Computed values

L12 Ni3Ge, Mn dopant on a Ge site, 1-in-8 replacement / r2SCAN meta-GGA / density of states within about 0.4 eV of the Fermi energy 0.598 states/eV per atom / spin polarization near EF -25.61 % / cell spin magnetic moment 8.56 Bohr magnetons / highest spin moment of any atom 3.780 Bohr magnetons
VCo3 (space group R-3m, #166) / DFT (PBEsol) / density of states within about 0.4 eV of the Fermi energy 1.043 states/eV per atom
Sn2Ge3C (space group P3m1, #156) / r2SCAN meta-GGA / density of states within about 0.4 eV of the Fermi energy 0.117 states/eV per atom
VPd2Ag (space group P4/mmm, #123) / r²SCAN+SOC / density of states within about 0.4 eV of the Fermi energy 0.825 states/eV per atom
Ni4CuIn (space group F-43m, #216), neutral vacant Ni site, 24-atom host supercell / HISS / density of states within about 0.4 eV of the Fermi energy 0.302 states/eV per atom / spin polarization near EF -11.21 % / cell spin magnetic moment 10.03 Bohr magnetons / highest spin moment of any atom 0.992 Bohr magnetons
Ni3CuO (space group Pm-3m, #221), Ag dopant on a Cu site, 1-in-8 replacement / r2SCAN meta-GGA / density of states within about 0.4 eV of the Fermi energy 1.028 states/eV per atom
FeCoPd2P2 (space group P-4m2, #115) / DFT (PBEsol) / density of states within about 0.4 eV of the Fermi energy 0.610 states/eV per atom / polycrystalline shear modulus in the Voigt-Reuss-Hill approximation 70.67 GPa / Young's modulus (Voigt–Reuss–Hill average) 190.8 GPa / single-crystal elastic constant C11 294.7 GPa / single-crystal elastic constant C12 155.8 GPa / single-crystal elastic constant C13 156.7 GPa
RuTlOCl4, 2D sheet / DFT (PBEsol) / density of states within about 0.4 eV of the Fermi energy 0.435 states/eV per atom
Ru2Ni3PtAl6 (space group P4/mmm), Ge substituting for Al (site 1 of 3), 4.17% Ge / DFT (PBEsol) / density of states within about 0.4 eV of the Fermi energy 0.402 states/eV per atom
MnCo2Al4 (space group R-3m) / r2SCAN meta-GGA / density of states within about 0.4 eV of the Fermi energy 0.406 states/eV per atom / highest spin moment of any atom 3.260 Bohr magnetons
Sc4Li2AlGa3 (space group Amm2, #38) / HSE12s / density of states within about 0.4 eV of the Fermi energy 0.580 states/eV per atom / mixing energy relative to Sc2LiGa2 and Sc2LiAl2 in the P4/mbm structure 0.650 meV per atom
Ni5GeSi (space group P4/mmm, #123), Zn dopant on a Ge site, 1-in-4 replacement / HSE06 hybrid DFT / density of states within about 0.4 eV of the Fermi energy 0.358 states/eV per atom
La2Pt3Zn4In (space group P-4m2, #115), neutral Pt antisite on the Zn site (site 2 of 3), 30-atom host supercell / DFT (PBEsol) / density of states within about 0.4 eV of the Fermi energy 0.518 states/eV per atom
TaRh2 (space group C2/m) / optPBE-vdW / density of states within about 0.4 eV of the Fermi energy 1.145 states/eV per atom
Ta5Rh (space group P4/mmm, #123), Sn dopant on a Ta site (site 2 of 3), 1-in-20 replacement / TM / density of states within about 0.4 eV of the Fermi energy 0.799 states/eV per atom
Pb2CoWO6 (space group C2/m), Cr substituting for Co, 1 in 4 / DFT (PBEsol) (remark: not the ground state) / density of states within about 0.4 eV of the Fermi energy 0.241 states/eV per atom / spin polarization near EF -93.31 % / cell spin magnetic moment 11 Bohr magnetons / highest spin moment of any atom 2.469 Bohr magnetons
RhSn4 (space group C2/m), neutral Sn vacancy, 30-atom cell / DFT (PBEsol) / density of states within about 0.4 eV of the Fermi energy 0.446 states/eV per atom
Ta4Cr3 (space group P6/mmm, #191), neutral vacant Ta site (14-fold site), 28-atom host supercell / DFT (PBEsol) / density of states within about 0.4 eV of the Fermi energy 0.886 states/eV per atom
NiCu5Al4 (space group P3m1, #156), In dopant on an Al site (site 2 of 4), dopant: In, 8.33% / mTASK / density of states within about 0.4 eV of the Fermi energy 0.418 states/eV per atom / spin polarization near EF -30.50 % / highest spin moment of any atom 0.697 Bohr magnetons
Ti3Pd5 (space group P4/mmm, #123), Sn dopant on a Pd site (next to 2 Pd and 8 Ti), 1-in-20 replacement / r2SCAN meta-GGA / density of states within about 0.4 eV of the Fermi energy 0.662 states/eV per atom
Zr4RhCu3 (space group R-3m, #166), Pt dopant on a Rh site, 1-in-4 replacement / HSEsol / density of states within about 0.4 eV of the Fermi energy 0.627 states/eV per atom
Ce2Si7 (space group Cmmm), Ga substituting for Si (4-fold site), 1 in 28 / HSEsol / density of states within about 0.4 eV of the Fermi energy 0.555 states/eV per atom
V2AlC MAX phase, Ir dopant on a vanadium site, 1-in-16 replacement / DFT-LDA / density of states within about 0.4 eV of the Fermi energy 0.587 states/eV per atom
La2Ni4GeSi3 (space group P-4m2, #115), neutral vacant Si site (5-fold site), 30-atom host supercell / DFT (PBEsol) / density of states within about 0.4 eV of the Fermi energy 0.613 states/eV per atom
rock-salt HfC (space group Fm-3m), Re substituting for Hf, 1 in 16 / r2SCAN meta-GGA / density of states within about 0.4 eV of the Fermi energy 0.252 states/eV per atom
W3AgRh8 (space group P-1, #2), middle pair / rev-vdW-DF2 / density of states within about 0.4 eV of the Fermi energy 0.710 states/eV per atom
HfZr3Se6Te2 (space group P3m1, #156) / HSE12s / density of states within about 0.4 eV of the Fermi energy 0.125 states/eV per atom
CaRh3Sn2 (space group P6mm), Sr substituting for Ca, 1 in 6 / r2SCAN meta-GGA / density of states within about 0.4 eV of the Fermi energy 0.479 states/eV per atom
L12 VPd3, Co dopant on a Pd site, 1-in-24 replacement / DFT (PBEsol) (remark: doubtful) / density of states within about 0.4 eV of the Fermi energy 0.990 states/eV per atom / spin polarization near EF 78.62 % / cell spin magnetic moment 8.511 Bohr magnetons / highest spin moment of any atom 1.467 Bohr magnetons
D03 Fe3Ga (space group Fm-3m) / DFT (PBEsol) / density of states within about 0.4 eV of the Fermi energy 0.995 states/eV per atom / spin polarization near EF -24.27 % / highest spin moment of any atom 2.410 Bohr magnetons; vs expt.: ordered moment = 1.7 μB (for Fe)
TiRhPdGa (space group I-4m2, #119), Sn dopant on a Ga site, 1-in-8 replacement / rev-vdW-DF2 / density of states within about 0.4 eV of the Fermi energy 0.615 states/eV per atom
YCo2SiP (space group I4mm, #107), Ni dopant on a Co site, 1-in-10 replacement / HSE06 hybrid DFT / density of states within about 0.4 eV of the Fermi energy 0.285 states/eV per atom / spin polarization near EF 0.85 % / cell spin magnetic moment 8.279 Bohr magnetons / highest spin moment of any atom 1.133 Bohr magnetons